Relaxed structures from a DFT study of interstitial Pt in Sb2S3 (Pnma)

They can include metastable forms and reference structures, such as a clean host or a free molecule. Learned potentials proposed many of the starting structures, and made any amorphous part.

A periodic cell (PtS36Sb24), relaxed in HSE06:
61
Lattice="0 0 -11.2231 0 -11.4668 0 -11.522 0 0" pbc="T T T"
Sb -3.86 -10.366 -11.152
Sb -0.026 -10.224 -11.221
Sb -5.776 -6.762 -10.355
Sb -1.907 -6.766 -10.394
Sb -9.599 -6.884 -10.298
S -9.621 -1.468 -10.147
S -5.772 -1.461 -10.12
S -1.944 -1.455 -10.131
S -5.644 -9.088 -9.555
S -2.061 -9.083 -9.572
S -9.603 -9.153 -9.42
Sb -7.702 -2.557 -8.911
Sb -0.018 -2.549 -8.924
Sb -3.859 -2.51 -8.816
S -3.843 -6.16 -8.616
S -11.406 -6.226 -8.549
S -7.8 -6.228 -8.534
S -11.515 -0.579 -7.371
S -7.699 -0.577 -7.373
S -3.839 -0.524 -7.338
Sb -3.831 -8.192 -7.154
Sb -11.499 -8.254 -7.124
Sb -7.682 -8.266 -7.112
S -9.578 -3.475 -6.586
S -5.753 -3.425 -6.596
S -1.915 -3.429 -6.582
S -5.766 -7.182 -5.875
S -1.887 -7.174 -5.881
S -9.586 -7.28 -5.794
Sb -9.606 -1.176 -5.669
Sb -5.785 -1.183 -5.615
Sb -1.913 -1.177 -5.619
Sb -11.479 -4.554 -4.875
Sb -7.677 -4.563 -4.859
Sb -3.816 -4.532 -4.848
S -11.462 -10.161 -4.594
S -7.801 -10.167 -4.587
S -3.86 -10.065 -4.552
S -11.516 -2.316 -3.884
S -7.661 -2.317 -3.886
S -3.838 -2.281 -3.879
Sb -5.827 -9.078 -3.26
Sb -1.898 -9.072 -3.279
Sb -9.626 -9.042 -3.322
S -9.58 -5.166 -3.123
S -5.711 -5.155 -3.068
S -1.923 -5.143 -3.093
S -5.846 -11.044 -1.719
S -1.861 -11.028 -1.719
S -9.624 -10.943 -1.66
Sb -5.824 -3.084 -1.673
Sb -1.796 -3.08 -1.689
Sb -9.573 -3.182 -1.581
S -3.869 -8.432 -1.473
S -7.638 -7.996 -0.956
S -0.06 -7.981 -0.944
Pt -3.856 -6.304 -0.899
S -11.498 -4.242 -0.355
S -3.803 -4.058 -0.376
S -7.651 -4.242 -0.344
Sb -7.702 -10.229 -0.001

A periodic cell (PtS36Sb24, charge -1, net moment 1 μB), relaxed in HSE06 with forces of up to 0.12 eV/Å left:
61
Lattice="0 0 -11.2231 0 -11.4668 0 -11.522 0 0" pbc="T T T"
Sb -7.732 -10.447 -11.222
Sb -9.514 -6.926 -10.584
Sb -5.846 -6.932 -10.621
Sb -1.91 -6.803 -10.437
S -5.941 -1.22 -10.363
S -1.937 -1.373 -10.283
S -9.457 -1.225 -10.346
S -1.916 -9.129 -9.553
S -9.642 -9.108 -9.495
S -5.706 -9.101 -9.485
Sb -3.707 -2.739 -9.202
Sb -0.175 -2.746 -9.185
Sb -7.69 -2.418 -9.182
S -7.675 -6.264 -8.793
S -3.73 -6.24 -8.686
S -0.071 -6.237 -8.687
Pt -1.946 -4.463 -8.35
S -3.763 -0.716 -7.386
S -0.091 -0.726 -7.388
S -7.684 -0.574 -7.353
Sb -7.653 -8.256 -7.279
Sb -11.512 -8.262 -7.173
Sb -3.792 -8.262 -7.167
S -9.638 -3.545 -6.542
S -5.705 -3.541 -6.543
S -1.909 -3.54 -6.224
S -9.568 -7.195 -5.98
S -5.736 -7.185 -5.993
S -1.885 -7.206 -5.877
Sb -9.62 -1.26 -5.708
Sb -5.76 -1.253 -5.712
Sb -1.932 -1.11 -5.713
Sb -7.667 -4.562 -4.862
Sb -11.437 -4.617 -4.723
Sb -3.893 -4.613 -4.728
S -7.694 -10.019 -4.602
S -11.519 -9.996 -4.535
S -3.868 -9.988 -4.539
S -7.68 -2.312 -3.918
S -11.477 -2.37 -3.757
S -3.87 -2.372 -3.756
Sb -9.589 -8.941 -3.328
Sb -5.799 -8.928 -3.33
Sb -1.935 -8.915 -3.271
S -9.508 -5.204 -3.024
S -5.824 -5.198 -3.017
S -1.908 -5.245 -3.002
S -9.566 -10.904 -1.776
S -5.811 -10.88 -1.774
S -1.93 -10.894 -1.758
Sb -1.904 -3.137 -1.733
Sb -9.548 -3.133 -1.612
Sb -5.79 -3.126 -1.615
S -11.49 -8.018 -1.058
S -3.878 -8.01 -1.061
S -7.662 -7.962 -0.953
S -11.478 -4.195 -0.367
S -3.854 -4.181 -0.359
S -7.668 -4.247 -0.275
Sb -3.886 -10.22 -0.021
Sb -0.043 -10.219 -0.013

A periodic cell (PtS36Sb24, charge -2), relaxed in HSE06:
61
Lattice="0 0 -11.2231 0 -11.4668 0 -11.522 0 0" pbc="T T T"
Sb -7.757 -10.682 -11.187
Sb -3.881 -10.151 -11.191
Sb -0.094 -10.127 -11.155
Sb -5.873 -6.954 -10.678
Sb -9.474 -6.947 -10.654
S -9.387 -1.162 -10.362
S -6.005 -1.168 -10.424
Sb -1.905 -6.515 -10.282
S -1.923 -1.371 -10.322
S -9.668 -9.073 -9.473
S -5.677 -9.073 -9.468
S -1.919 -9.043 -9.529
Sb -3.663 -2.814 -9.325
Sb -0.198 -2.823 -9.29
Sb -7.675 -2.429 -9.193
S -7.669 -6.261 -8.804
S -3.776 -6.204 -8.577
S -0.023 -6.208 -8.586
Pt -1.931 -4.494 -8.426
S -3.766 -0.709 -7.383
S -0.1 -0.726 -7.375
Sb -7.653 -8.239 -7.275
S -7.665 -0.584 -7.348
Sb -11.508 -8.29 -7.173
Sb -3.793 -8.282 -7.156
S -5.697 -3.551 -6.522
S -9.637 -3.544 -6.542
S -1.935 -3.551 -6.213
S -9.557 -7.216 -5.959
S -5.745 -7.199 -5.967
S -1.881 -7.247 -5.846
Sb -9.64 -1.26 -5.715
Sb -5.739 -1.245 -5.73
Sb -1.937 -1.107 -5.74
Sb -7.682 -4.577 -4.866
Sb -11.471 -4.621 -4.751
Sb -3.893 -4.623 -4.758
S -7.683 -10.07 -4.607
S -11.512 -10.018 -4.498
S -3.868 -9.998 -4.509
S -7.684 -2.326 -3.925
S -11.467 -2.38 -3.752
S -3.881 -2.402 -3.723
Sb -9.569 -9.006 -3.285
Sb -5.803 -8.973 -3.291
Sb -1.928 -8.93 -3.232
S -9.521 -5.202 -3.025
S -5.841 -5.199 -3.015
S -1.893 -5.248 -3.003
S -9.574 -10.972 -1.766
S -5.79 -10.923 -1.757
Sb -1.902 -3.105 -1.812
S -1.927 -10.885 -1.717
Sb -5.814 -3.107 -1.672
Sb -9.527 -3.122 -1.648
S -11.447 -8.009 -1.098
S -3.915 -8.003 -1.102
S -7.669 -7.88 -0.966
S -11.47 -4.189 -0.399
S -3.867 -4.176 -0.417
S -7.677 -4.219 -0.26

A periodic cell (PtS36Sb24, charge +4), relaxed in DD-RSH-CAM:
61
Lattice="0 0 -11.2231 0 -11.4668 0 -11.522 0 0" pbc="T T T"
Sb -9.561 -6.997 -10.572
Sb -5.679 -7.065 -10.388
Sb -1.933 -7.048 -10.374
S -9.621 -1.434 -10.107
S -5.441 -1.229 -10.128
S -2.217 -1.248 -10.118
Pt -3.823 -10.971 -9.689
S -9.587 -9.302 -9.593
S -5.628 -9.38 -9.341
S -2.006 -9.38 -9.338
S -7.611 -6.443 -8.791
S -0.021 -6.428 -8.781
Sb -3.842 -2.657 -8.79
S -3.815 -6.273 -8.657
Sb -11.494 -2.384 -8.721
Sb -7.747 -2.386 -8.704
S -3.84 -0.524 -7.431
S -7.64 -0.38 -7.308
S -0.049 -0.382 -7.305
Sb -11.448 -8.323 -7.114
Sb -7.686 -8.325 -7.107
Sb -3.8 -8.258 -7.138
S -9.597 -3.232 -6.927
S -5.76 -3.371 -6.594
S -1.915 -3.37 -6.589
S -9.56 -7.127 -5.964
S -5.793 -7.187 -5.89
S -1.805 -7.189 -5.887
Sb -9.605 -1.061 -5.657
Sb -5.833 -1.167 -5.508
Sb -1.847 -1.166 -5.506
Sb -3.837 -4.48 -4.935
Sb -7.658 -4.556 -4.755
Sb -0.007 -4.547 -4.759
S -11.466 -10.007 -4.561
S -7.734 -10.015 -4.565
S -3.852 -9.91 -4.646
S -11.477 -2.227 -3.935
S -7.719 -2.231 -3.94
S -3.843 -2.302 -3.85
Sb -5.796 -8.782 -3.513
Sb -1.886 -8.787 -3.503
Sb -9.597 -8.922 -3.241
S -5.795 -5.194 -3.156
S -1.867 -5.188 -3.157
S -9.597 -5.126 -3.075
S -1.869 -11.013 -2.059
S -5.795 -11.006 -2.048
S -9.588 -10.968 -1.759
Sb -5.734 -3.239 -1.572
Sb -1.914 -3.238 -1.572
Sb -9.584 -3.197 -1.412
S -3.824 -7.976 -1.23
S -7.616 -8.101 -0.957
S -0.027 -8.1 -0.967
Sb -3.828 -10.303 -0.903
S -3.823 -4.366 -0.376
S -7.632 -4.292 -0.262
S -0.013 -4.279 -0.245
Sb -7.741 -10.35 -0.017
Sb -11.445 -10.335 -0.003

A periodic cell (PtS36Sb24, charge +3, net moment 1 μB), relaxed in DD-RSH-CAM with forces of up to 0.11 eV/Å left:
61
Lattice="0 0 -11.2231 0 -11.4668 0 -11.522 0 0" pbc="T T T"
Sb -11.425 -10.279 -11.184
Sb -9.455 -6.967 -10.562
Sb -5.598 -7.071 -10.398
Sb -1.8 -6.959 -10.365
S -9.617 -1.454 -10.112
S -5.723 -1.473 -10.132
S -2.271 -1.262 -10.121
Pt -3.813 -10.964 -9.637
S -9.551 -9.273 -9.585
S -5.607 -9.368 -9.347
S -1.857 -9.234 -9.336
S -7.565 -6.439 -8.787
S -11.431 -6.317 -8.751
Sb -3.897 -2.672 -8.827
Sb -7.707 -2.506 -8.838
S -3.772 -6.26 -8.666
Sb -11.494 -2.412 -8.7
S -3.893 -0.555 -7.447
S -7.693 -0.495 -7.357
S -0.082 -0.39 -7.318
Sb -11.426 -8.265 -7.153
Sb -3.756 -8.25 -7.161
Sb -7.662 -8.328 -7.101
S -9.74 -3.297 -6.797
S -5.773 -3.395 -6.594
S -1.949 -3.38 -6.577
S -5.756 -7.2 -5.902
S -1.792 -7.171 -5.897
S -9.514 -7.122 -5.936
Sb -9.637 -1.099 -5.668
Sb -5.893 -1.172 -5.568
Sb -1.897 -1.173 -5.503
Sb -3.858 -4.496 -4.892
Sb -7.687 -4.55 -4.771
Sb -0.025 -4.52 -4.827
S -3.827 -9.916 -4.652
S -11.454 -10.001 -4.563
S -7.703 -10.019 -4.571
S -7.75 -2.229 -3.951
S -0.027 -2.232 -3.903
S -3.873 -2.299 -3.84
Sb -5.764 -8.794 -3.513
Sb -1.867 -8.801 -3.483
Sb -9.578 -8.923 -3.253
S -1.904 -5.183 -3.153
S -5.83 -5.184 -3.144
S -9.62 -5.112 -3.097
S -5.761 -10.985 -2.02
S -1.864 -10.986 -2.036
S -9.566 -10.95 -1.745
Sb -1.948 -3.228 -1.605
Sb -5.771 -3.229 -1.534
Sb -9.62 -3.193 -1.439
S -3.776 -7.956 -1.203
S -11.506 -8.069 -0.979
S -7.576 -8.095 -0.961
Sb -3.804 -10.285 -0.829
S -3.857 -4.352 -0.363
S -7.686 -4.313 -0.265
S -0.036 -4.268 -0.272
Sb -7.704 -10.35 -0.02

A periodic cell (PtS36Sb24, charge +2), relaxed in DD-RSH-CAM:
61
Lattice="0 0 -11.2231 0 -11.4668 0 -11.522 0 0" pbc="T T T"
Sb -5.879 -6.954 -10.711
Sb -1.83 -6.947 -10.694
Sb -9.616 -6.861 -10.445
S -6.078 -1.366 -10.285
S -1.602 -1.327 -10.261
S -9.605 -1.431 -10.19
Pt -3.839 -1.812 -9.78
S -5.776 -9.131 -9.606
S -1.945 -9.128 -9.601
S -9.612 -9.129 -9.519
Sb -7.736 -2.669 -9.07
Sb -11.473 -2.637 -9.042
S -7.674 -6.253 -8.807
S -0.032 -6.256 -8.799
S -3.864 -6.385 -8.727
Sb -3.82 -3.917 -8.148
S -3.826 -0.593 -7.732
S -11.434 -0.7 -7.354
S -7.722 -0.699 -7.4
Sb -0.003 -8.254 -7.269
Sb -7.669 -8.245 -7.274
Sb -3.831 -8.357 -7.01
S -5.763 -3.615 -6.617
S -1.877 -3.623 -6.604
S -9.571 -3.635 -6.399
S -9.6 -7.196 -5.993
Sb -5.683 -1.213 -5.973
S -5.756 -7.194 -5.933
S -1.901 -7.193 -5.925
Sb -1.9 -1.248 -5.864
Sb -9.553 -1.285 -5.552
S -0.053 -10.086 -4.653
Sb -11.418 -4.645 -4.711
Sb -7.754 -4.637 -4.691
S -7.712 -10.08 -4.65
S -3.877 -10.038 -4.643
Sb -3.826 -4.683 -4.323
S -7.582 -2.327 -3.955
S -0.076 -2.308 -3.976
S -3.813 -2.329 -3.744
Sb -9.639 -9.031 -3.43
Sb -5.823 -8.973 -3.373
Sb -1.928 -8.976 -3.368
S -9.6 -5.152 -3.001
S -1.92 -5.155 -2.763
S -5.704 -5.155 -2.735
S -9.624 -10.914 -1.805
S -5.784 -10.932 -1.804
S -1.932 -10.935 -1.799
Sb -5.843 -2.867 -1.651
Sb -1.801 -2.882 -1.658
Sb -9.596 -3.053 -1.455
S -7.696 -7.983 -1.082
S -3.859 -8.02 -1.113
S -0.026 -7.979 -1.073
S -11.468 -4.212 -0.328
S -7.711 -4.2 -0.344
S -3.824 -3.505 -0.198
Sb -3.867 -10.251 -0.074
Sb -7.69 -10.246 -0.061
Sb -0.043 -10.245 -0.06

A periodic cell (PtS36Sb24, charge +1, net moment 1 μB), relaxed in DD-RSH-CAM with forces of up to 0.11 eV/Å left:
61
Lattice="0 0 -11.2231 0 -11.4668 0 -11.522 0 0" pbc="T T T"
Sb -9.61 -6.923 -10.489
Sb -1.913 -6.814 -10.359
Sb -5.788 -6.832 -10.313
S -9.617 -1.446 -10.159
S -5.771 -1.436 -10.088
S -1.941 -1.436 -10.102
S -5.652 -9.145 -9.555
S -2.066 -9.123 -9.583
S -9.607 -9.138 -9.466
Sb -7.697 -2.551 -8.922
Sb -0.013 -2.543 -8.928
Sb -3.856 -2.509 -8.773
S -11.5 -6.248 -8.67
S -7.702 -6.249 -8.657
S -3.856 -6.195 -8.593
S -11.486 -0.588 -7.343
S -7.717 -0.589 -7.346
S -3.834 -0.521 -7.298
Sb -11.519 -8.281 -7.165
Sb -7.661 -8.294 -7.144
Sb -3.832 -8.235 -7.121
S -5.756 -3.438 -6.572
S -1.903 -3.44 -6.558
S -9.57 -3.525 -6.515
S -9.591 -7.197 -5.944
S -5.773 -7.191 -5.882
S -1.882 -7.185 -5.892
Sb -9.598 -1.183 -5.653
Sb -5.777 -1.2 -5.586
Sb -1.906 -1.193 -5.59
Sb -11.472 -4.554 -4.826
Sb -7.684 -4.561 -4.824
Sb -3.813 -4.546 -4.789
S -11.466 -10.112 -4.643
S -7.808 -10.12 -4.646
S -3.861 -10.043 -4.571
S -3.834 -2.275 -3.852
S -11.521 -2.324 -3.825
S -7.643 -2.328 -3.829
Sb -9.625 -9.005 -3.374
Sb -5.821 -9.041 -3.293
Sb -1.905 -9.029 -3.317
S -9.577 -5.186 -3.087
S -5.656 -5.175 -2.986
S -1.954 -5.158 -3.015
S -5.863 -11.025 -1.761
S -1.856 -11 -1.758
S -9.634 -10.908 -1.713
Sb -1.796 -3.065 -1.655
Sb -9.563 -3.188 -1.552
Sb -5.812 -3.069 -1.643
S -3.877 -8.388 -1.485
S -7.65 -7.981 -0.953
S -0.059 -7.966 -0.936
Pt -3.877 -6.234 -0.886
S -11.501 -4.235 -0.317
S -7.629 -4.243 -0.308
S -3.797 -4.013 -0.307
Sb -3.869 -10.376 -0.003
Sb -7.721 -10.251 -0.021
Sb -0.028 -10.243 -0.012

A periodic cell (PtS36Sb24), relaxed in DD-RSH-CAM:
61
Lattice="0 0 -11.2231 0 -11.4668 0 -11.522 0 0" pbc="T T T"
Sb -3.859 -10.371 -11.155
Sb -7.702 -10.23 -11.22
Sb -0.025 -10.225 -11.217
Sb -5.782 -6.761 -10.351
Sb -1.901 -6.766 -10.39
Sb -9.599 -6.883 -10.303
S -9.622 -1.466 -10.153
S -5.773 -1.458 -10.124
S -1.946 -1.452 -10.136
S -5.646 -9.089 -9.552
S -2.059 -9.085 -9.569
S -9.603 -9.154 -9.418
Sb -7.704 -2.56 -8.913
Sb -0.019 -2.551 -8.926
Sb -3.86 -2.511 -8.817
S -3.842 -6.157 -8.615
S -11.409 -6.226 -8.55
S -7.798 -6.229 -8.533
S -11.516 -0.576 -7.374
S -7.698 -0.575 -7.376
S -3.84 -0.522 -7.339
Sb -3.83 -8.195 -7.152
Sb -11.499 -8.259 -7.121
Sb -7.68 -8.271 -7.109
S -9.577 -3.476 -6.591
S -5.752 -3.427 -6.598
S -1.915 -3.431 -6.584
S -5.765 -7.18 -5.872
S -1.886 -7.172 -5.878
S -9.586 -7.277 -5.792
Sb -9.606 -1.175 -5.669
Sb -5.786 -1.181 -5.615
Sb -1.912 -1.175 -5.618
Sb -11.48 -4.553 -4.876
Sb -7.676 -4.563 -4.86
Sb -3.816 -4.534 -4.849
S -11.464 -10.161 -4.598
S -7.8 -10.167 -4.591
S -3.861 -10.065 -4.556
S -11.515 -2.312 -3.883
S -7.662 -2.312 -3.886
S -3.838 -2.278 -3.878
Sb -5.826 -9.074 -3.258
Sb -1.899 -9.068 -3.278
Sb -9.626 -9.039 -3.325
S -9.58 -5.168 -3.122
S -5.714 -5.155 -3.071
S -1.92 -5.143 -3.095
S -5.848 -11.047 -1.719
S -1.859 -11.031 -1.72
S -9.624 -10.945 -1.662
Sb -5.819 -3.083 -1.672
Sb -1.799 -3.08 -1.687
Sb -9.572 -3.18 -1.579
S -3.869 -8.436 -1.474
S -7.639 -7.993 -0.956
S -0.059 -7.978 -0.943
Pt -3.855 -6.308 -0.897
S -11.498 -4.245 -0.35
S -3.801 -4.059 -0.37
S -7.65 -4.245 -0.34

A periodic cell (PtS36Sb24, charge -1, net moment 1 μB), relaxed in DD-RSH-CAM:
61
Lattice="0 0 -11.2231 0 -11.4668 0 -11.522 0 0" pbc="T T T"
Sb -9.517 -6.925 -10.581
Sb -5.842 -6.932 -10.616
Sb -1.91 -6.804 -10.435
S -5.937 -1.226 -10.36
S -1.936 -1.366 -10.285
S -9.465 -1.231 -10.342
S -1.916 -9.134 -9.551
S -9.639 -9.113 -9.495
S -5.71 -9.109 -9.485
Sb -3.711 -2.732 -9.205
Sb -0.171 -2.74 -9.188
Sb -7.692 -2.428 -9.18
S -7.675 -6.261 -8.791
S -3.739 -6.245 -8.689
S -0.064 -6.241 -8.69
Pt -1.947 -4.456 -8.353
S -3.764 -0.71 -7.387
S -0.089 -0.72 -7.389
S -7.684 -0.574 -7.356
Sb -7.652 -8.258 -7.277
Sb -11.509 -8.267 -7.174
Sb -3.794 -8.268 -7.168
S -9.637 -3.546 -6.542
S -5.705 -3.543 -6.543
S -1.909 -3.532 -6.221
S -9.567 -7.194 -5.975
S -5.735 -7.183 -5.988
S -1.884 -7.206 -5.878
Sb -9.62 -1.258 -5.705
Sb -5.76 -1.252 -5.71
Sb -1.932 -1.105 -5.706
Sb -7.667 -4.565 -4.864
Sb -11.44 -4.617 -4.726
Sb -3.89 -4.614 -4.73
S -7.695 -10.024 -4.607
S -11.521 -10 -4.538
S -3.87 -9.992 -4.542
S -7.68 -2.31 -3.918
S -11.476 -2.366 -3.755
S -3.871 -2.369 -3.754
Sb -9.59 -8.942 -3.329
Sb -5.801 -8.928 -3.33
Sb -1.936 -8.914 -3.274
S -9.51 -5.204 -3.023
S -5.822 -5.197 -3.016
S -1.907 -5.244 -2.999
S -9.568 -10.911 -1.777
S -5.808 -10.886 -1.776
S -1.93 -10.897 -1.76
Sb -1.904 -3.13 -1.734
Sb -9.547 -3.128 -1.614
Sb -5.791 -3.122 -1.618
S -11.492 -8.016 -1.06
S -3.877 -8.009 -1.063
S -7.662 -7.964 -0.958
S -11.479 -4.192 -0.363
S -3.854 -4.178 -0.354
S -7.668 -4.247 -0.272
Sb -7.732 -10.445 -0.001
Sb -3.885 -10.221 -0.021
Sb -0.043 -10.221 -0.014

A periodic cell (PtS36Sb24, charge -2), relaxed in DD-RSH-CAM:
61
Lattice="0 0 -11.2231 0 -11.4668 0 -11.522 0 0" pbc="T T T"
Sb -7.755 -10.662 -11.192
Sb -3.881 -10.159 -11.195
Sb -0.088 -10.136 -11.164
Sb -5.869 -6.957 -10.667
Sb -9.479 -6.947 -10.645
S -9.398 -1.17 -10.358
S -6.001 -1.177 -10.426
Sb -1.905 -6.522 -10.278
S -1.919 -1.359 -10.321
S -9.662 -9.085 -9.476
S -5.684 -9.088 -9.468
S -1.918 -9.046 -9.525
Sb -3.664 -2.803 -9.326
Sb -0.197 -2.818 -9.287
Sb -7.678 -2.438 -9.199
S -7.67 -6.263 -8.8
S -3.788 -6.218 -8.584
S -0.01 -6.221 -8.595
Pt -1.936 -4.485 -8.425
S -3.766 -0.7 -7.382
S -0.101 -0.72 -7.377
S -7.665 -0.586 -7.353
Sb -7.652 -8.246 -7.268
Sb -11.505 -8.302 -7.176
Sb -3.792 -8.296 -7.16
S -5.697 -3.551 -6.524
S -9.636 -3.545 -6.545
S -1.935 -3.541 -6.209
S -9.558 -7.217 -5.956
S -5.742 -7.2 -5.965
S -1.879 -7.248 -5.855
Sb -9.637 -1.256 -5.717
Sb -5.742 -1.241 -5.728
Sb -1.937 -1.097 -5.733
Sb -7.681 -4.577 -4.869
Sb -11.47 -4.616 -4.751
Sb -3.892 -4.62 -4.756
S -7.685 -10.071 -4.607
S -11.515 -10.02 -4.501
S -3.869 -9.999 -4.511
S -7.684 -2.321 -3.929
S -11.465 -2.372 -3.749
S -3.882 -2.394 -3.72
Sb -9.573 -8.999 -3.285
Sb -5.803 -8.967 -3.289
Sb -1.929 -8.925 -3.236
S -9.521 -5.2 -3.025
S -5.839 -5.198 -3.015
S -1.893 -5.244 -3
S -9.575 -10.973 -1.768
S -5.79 -10.926 -1.759
Sb -1.902 -3.098 -1.808
S -1.927 -10.887 -1.722
Sb -5.815 -3.101 -1.67
Sb -9.525 -3.115 -1.646
S -11.451 -8.008 -1.097
S -3.912 -8.003 -1.101
S -7.668 -7.895 -0.968
S -11.469 -4.184 -0.395
S -3.867 -4.169 -0.411
S -7.677 -4.227 -0.257

A periodic cell (PtS36Sb24, charge +1, net moment 1 μB), relaxed in HSE06:
61
Lattice="0 0 -11.2231 0 -11.4668 0 -11.522 0 0" pbc="T T T"
Sb -7.688 -10.261 -11.2
Sb -5.788 -6.957 -10.462
Sb -9.615 -6.947 -10.466
Sb -1.934 -6.829 -10.496
S -1.94 -1.723 -10.18
S -9.64 -1.49 -10.169
S -5.769 -1.5 -10.17
Pt -1.932 -10.963 -9.613
S -9.659 -9.228 -9.553
S -5.734 -9.22 -9.537
S -1.919 -8.808 -9.002
Sb -7.697 -2.539 -8.932
S -7.693 -6.293 -8.772
Sb -11.443 -2.667 -8.836
Sb -3.944 -2.66 -8.838
S -11.434 -6.188 -8.727
S -3.934 -6.189 -8.726
S -3.751 -0.555 -7.506
S -0.064 -0.573 -7.473
S -7.681 -0.546 -7.397
Sb -11.472 -8.158 -7.176
Sb -3.872 -8.166 -7.193
Sb -7.674 -8.197 -7.114
S -9.611 -3.397 -6.658
S -5.727 -3.404 -6.666
S -1.906 -3.453 -6.63
S -1.904 -7.157 -5.925
S -9.498 -7.085 -5.848
S -5.847 -7.095 -5.843
Sb -9.58 -1.172 -5.663
Sb -5.796 -1.186 -5.656
Sb -1.917 -1.186 -5.698
Sb -11.484 -4.532 -4.899
Sb -3.832 -4.535 -4.905
Sb -7.662 -4.553 -4.831
S -3.898 -10 -4.6
S -0.011 -10.012 -4.601
S -7.714 -10.002 -4.537
S -7.673 -2.212 -3.979
S -11.506 -2.291 -3.925
S -3.843 -2.306 -3.921
Sb -1.95 -8.962 -3.372
Sb -9.638 -8.927 -3.325
Sb -5.779 -8.916 -3.326
S -1.896 -5.21 -3.195
S -9.541 -5.143 -3.143
S -5.777 -5.149 -3.148
S -1.932 -11.002 -1.901
S -9.596 -10.951 -1.811
S -5.795 -10.955 -1.83
Sb -1.883 -3.231 -1.716
Sb -9.565 -3.189 -1.562
Sb -5.733 -3.197 -1.564
S -7.694 -8.063 -1.018
S -3.723 -8.061 -0.909
S -0.141 -8.071 -0.913
S -11.478 -4.305 -0.405
S -3.792 -4.298 -0.397
S -7.646 -4.291 -0.329
Sb -3.868 -10.383 -0.17
Sb -0.013 -10.377 -0.146

A periodic cell (PtS36Sb24, charge +1, net moment 1 μB), relaxed in DD-RSH-CAM:
61
Lattice="0 0 -11.2231 0 -11.4668 0 -11.522 0 0" pbc="T T T"
Sb -7.687 -10.262 -11.199
Sb -5.788 -6.954 -10.467
Sb -9.613 -6.943 -10.471
Sb -1.933 -6.822 -10.493
S -1.944 -1.724 -10.181
S -9.643 -1.488 -10.172
S -5.769 -1.497 -10.173
Pt -1.929 -10.962 -9.617
S -9.657 -9.228 -9.554
S -5.735 -9.222 -9.539
S -1.917 -8.807 -9.005
Sb -7.698 -2.54 -8.933
S -7.691 -6.29 -8.77
Sb -11.447 -2.668 -8.835
Sb -3.943 -2.662 -8.836
S -11.433 -6.184 -8.727
S -3.934 -6.187 -8.726
S -3.762 -0.559 -7.495
S -0.061 -0.573 -7.467
S -7.681 -0.545 -7.397
Sb -11.473 -8.163 -7.18
Sb -3.869 -8.171 -7.195
Sb -7.673 -8.199 -7.114
S -9.609 -3.402 -6.656
S -5.732 -3.411 -6.662
S -1.906 -3.456 -6.63
S -1.903 -7.156 -5.924
S -9.499 -7.085 -5.845
S -5.845 -7.096 -5.839
Sb -9.581 -1.172 -5.661
Sb -5.792 -1.186 -5.655
Sb -1.918 -1.186 -5.692
Sb -11.481 -4.535 -4.898
Sb -3.833 -4.539 -4.905
Sb -7.664 -4.553 -4.829
S -3.9 -10.001 -4.605
S -0.013 -10.013 -4.607
S -7.715 -10.005 -4.539
S -7.674 -2.211 -3.971
S -11.507 -2.29 -3.922
S -3.842 -2.306 -3.918
Sb -1.952 -8.959 -3.375
Sb -9.64 -8.919 -3.332
Sb -5.78 -8.908 -3.331
S -1.895 -5.213 -3.192
S -9.545 -5.151 -3.137
S -5.774 -5.153 -3.145
S -1.932 -11.002 -1.905
S -9.598 -10.951 -1.815
S -5.792 -10.955 -1.832
Sb -1.881 -3.231 -1.713
Sb -9.563 -3.187 -1.562
Sb -5.731 -3.195 -1.562
S -7.694 -8.06 -1.021
S -3.726 -8.057 -0.913
S -0.137 -8.064 -0.92
S -11.476 -4.308 -0.4
S -3.79 -4.301 -0.392
S -7.644 -4.293 -0.324
Sb -3.872 -10.381 -0.174
Sb -0.003 -10.374 -0.154

A periodic cell (PtS36Sb24, charge +1, atomic moments summing to 0.7 μB), relaxed in r2SCAN+rVV10:
61
Lattice="0 0 -11.2231 0 -11.4668 0 -11.522 0 0" pbc="T T T"
Sb -9.621 -6.942 -10.466
Sb -5.778 -6.949 -10.467
Sb -1.932 -6.8 -10.482
S -1.945 -1.713 -10.197
S -9.652 -1.475 -10.187
S -5.77 -1.484 -10.192
Pt -1.931 -10.957 -9.597
S -9.665 -9.245 -9.536
S -5.724 -9.23 -9.522
S -1.917 -8.808 -8.976
Sb -7.699 -2.558 -8.952
S -7.69 -6.27 -8.756
Sb -11.449 -2.69 -8.84
Sb -3.944 -2.687 -8.849
S -11.446 -6.16 -8.702
S -3.926 -6.163 -8.701
S -3.757 -0.531 -7.533
S -0.061 -0.549 -7.491
S -7.681 -0.525 -7.422
Sb -11.467 -8.181 -7.165
Sb -3.873 -8.186 -7.179
Sb -7.677 -8.214 -7.112
S -1.909 -3.461 -6.65
S -9.606 -3.41 -6.665
S -5.731 -3.419 -6.677
S -1.899 -7.154 -5.899
S -9.495 -7.072 -5.829
S -5.847 -7.088 -5.823
Sb -9.58 -1.152 -5.669
Sb -5.794 -1.17 -5.668
Sb -1.919 -1.173 -5.698
Sb -11.481 -4.543 -4.892
Sb -3.832 -4.548 -4.895
Sb -7.663 -4.561 -4.827
S -7.716 -10.004 -4.576
S -3.899 -10.017 -4.612
S -0.016 -10.024 -4.617
S -7.677 -2.195 -3.96
S -11.508 -2.274 -3.914
S -3.841 -2.291 -3.909
Sb -1.951 -8.953 -3.363
Sb -9.636 -8.907 -3.341
Sb -5.785 -8.899 -3.34
S -1.894 -5.234 -3.169
S -9.549 -5.159 -3.115
S -5.77 -5.165 -3.123
S -1.928 -11.055 -1.925
S -9.571 -10.983 -1.856
S -5.816 -10.982 -1.868
Sb -1.883 -3.207 -1.722
Sb -5.728 -3.167 -1.552
Sb -9.566 -3.159 -1.547
S -7.697 -8.049 -1.029
S -3.727 -8.06 -0.915
S -0.141 -8.066 -0.918
S -11.479 -4.305 -0.383
S -3.783 -4.295 -0.374
S -7.64 -4.295 -0.314
Sb -3.857 -10.41 -0.158
Sb -0.019 -10.399 -0.141
Sb -7.687 -10.295 -0.023
